Formula	Space group	System	Method	Remark	Result	expt.
CoMoSi	Pnma	-	r2SCAN	-	lattice constant a 6.019 Å; lattice constant b 3.586 Å; lattice constant c 6.879 Å; density 8.186 g/cm³; mean distance to the nearest neighbour 2.335 Å	-
LaO6SbSn	P312	-	HSE06	-	lattice constant a 5.336 Å; lattice constant c 5.199 Å; density 6.157 g/cm³; mean distance to the nearest neighbour 2.051 Å	-
Hg3S2Se	P63mc	(0001) plane strained biaxially by +2%	r2SCAN	-	lattice constant a 4.342 Å; lattice constant c 20.54 Å; density 7.378 g/cm³; mean distance to the nearest neighbour 2.610 Å; shortest distance from S to its first shell of neighbours 2.591 Å; longest distance from S to its first shell of neighbours 2.611 Å	-
Pt8Ag	I4/mmm	-	r2SCAN	-	lattice constant a 10.17 Å; lattice constant c 2.721 Å; density 19.68 g/cm³; mean distance to the nearest neighbour 2.721 Å	-
BaCaPb	Pnma	-	r2SCAN	-	lattice constant a 8.951 Å; lattice constant b 5.355 Å; lattice constant c 9.747 Å; density 5.468 g/cm³; mean distance to the nearest neighbour 3.394 Å; shortest distance from Ca to its first shell of neighbours 3.280 Å	-
F	Pbca	-	rVV10	-	lattice constant a 5.858 Å; lattice constant b 5.972 Å; lattice constant c 6.423 Å; density 2.246 g/cm³; mean distance to the nearest neighbour 1.439 Å	F2 (solid): density 1.9 g/cm³
CuIO6Sr	P-31c	(0001) plane strained biaxially by -2%	r2SCAN	-	lattice constant a 5.042 Å; lattice constant c 10.96 Å; density 5.152 g/cm³; mean distance to the nearest neighbour 1.954 Å; shortest distance from Sr to its first shell of neighbours 2.519 Å; longest distance from Sr to its first shell of neighbours 2.519 Å	-
Ge7PbSeTe7	Cm	uniaxially strained by -4.5% along [100]	r2SCAN	-	lattice constant a 14.47 Å; lattice constant b 4.173 Å; lattice constant c 15.76 Å; density 6.072 g/cm³; mean distance to the nearest neighbour 2.785 Å; shortest distance from Pb to its first shell of neighbours 3.037 Å	-
TmAuGe	P63mc	-	PBEsol	-	lattice constant a 4.414 Å; lattice constant c 7.180 Å; density 12.02 g/cm³; mean distance to the nearest neighbour 2.722 Å	a = 4.391, c = 7.166 Å (X-ray diffraction)
Au5Mn	Amm2	-	PBEsol	not the ground state	lattice constant a 4.706 Å; lattice constant b 2.919 Å; lattice constant c 14.54 Å; density 17.29 g/cm³; mean distance to the nearest neighbour 2.788 Å	-
Ag2SSnTe3Zn	Cm	(001) plane strained biaxially by +2%	PBEsol	-	lattice constant a 8.621 Å; lattice constant b 8.844 Å; lattice constant c 7.441 Å; density 5.826 g/cm³; mean distance to the nearest neighbour 2.530 Å; shortest distance from Zn to its first shell of neighbours 2.368 Å	-
ordered Hf0.5Zr0.5Ga	I-4m2	-	r2SCAN	doubtful: the cell may not be fully relaxed	lattice constant a 3.846 Å; lattice constant c 20.25 Å; density 9.071 g/cm³	-